MnLiNaI2Br2 (#5) / r2SCAN / bulk modulus 9 GPa
HfPo(11-20) slab (#194), 3.7 Å slab / HSE06 / work function 3.6 eV
A15 Nb3Ga (Pm-3n) / LDA / density of states within about 0.4 eV of the Fermi level 1.303 states/eV per atom
TaCs3S2Se2 (#42) / MACE-MPA-0 (machine-learned potential) / formation energy -1.2 eV per atom
PtNd (#63) / r2SCAN / volume 24 Å³ per atom [expt.: volume 23.51 Å³/atom (diffraction)]
Te2Se (#186), nanosheet, 4 layers thick / HISS+SOC (remark: doubtful) / work function 6.2 eV
LaTiIr2Ga (I-4m2), (100) surface, 4.1 Å film / r2SCAN / surface energy 1.5 J/m²
Ba8Rh3Ag (R-3m), neutral Ag-on-Rh antisite, 24-atom cell / r2SCAN+SOC / density of states within about 0.4 eV of the Fermi level 0.631 states/eV per atom
LaRuPbSi (P21/m) / HSEsol / volume 22 Å³ per atom
Ti3Cu2Al4 (C2/m) / BEEF-vdW / density of states within about 0.2 eV of the Fermi level 0.630 states/eV per atom
Pt6Al8Si (R-3) / PBEsol / elastic constant C33 305.3 GPa / elastic constant C44 90.67 GPa / Poisson's ratio (Hill average) 0.289 / longitudinal speed of sound in a polycrystal 5.316 km/s / transverse speed of sound in a polycrystal 2.896 km/s / elastic Debye temperature 383.7 K
Sc3As2S(10-10) slab (#164), 16.3 Å slab / optPBE-vdW / density of states within about 0.2 eV of the Fermi level 0.606 states/eV per atom
PbClBr(110) slab (#62), 5.9 Å slab / r2SCAN / electron affinity 3.0 eV
ZnHgMg2S4(11-20) slab (#156), 9.9 Å slab / r2SCAN / ionization potential 6.1 eV
BaPtGa3 (I4mm), (100) surface, 11.2 Å film / r2SCAN+D3(BJ)+SOC (remark: doubtful: it includes the strain energy of another functional's geometry) / surface energy 1.1 J/m²
IrF4 (Fdd2), (010) surface, 11.9 Å film / PBEsol / surface energy 0.6 J/m²